Simulation summary

Formula, Symmetry, System, Theory, Remark, Result, measured
YRhH6, #166, -, PBEsol, without LO-TO splitting, maximum zone-center phonon frequency (no LO-TO splitting) 1999 1/cm, -
rock-salt LaSb, -, -, LDA (VWN), -, DOS near EF (about ±0.4 eV) 0.203 states/eV per atom, -
BeLi2SiTe4, I-4, -, LDA, -, reciprocal of the direction-averaged inverse hole effective mass 0.351 m0, -
Cu2ZnSnS4, I-4, +2.4% biaxial strain in the (001) plane, PBEsol, -, volume 20 A^3/atom, "unstrained Cu2ZnSnS4 (I-4): volume 20.02 Å³/atom (293 K, diffraction)"
B4AlSb3As2, Imm2, -, r²SCAN, without LO-TO splitting, maximum zone-center phonon frequency (no LO-TO splitting) 615 1/cm, -
Ca2NiPtIn4, #38, -, r²SCAN, -, volume 22 A^3/atom, -
CdZnSn2O6, R3, -, HISS, -, volume 12 A^3/atom, -
ReWS2Se2, #8, -, SCAN+rVV10, -, DOS near EF (about ±0.2 eV) 0.392 states/eV per atom, -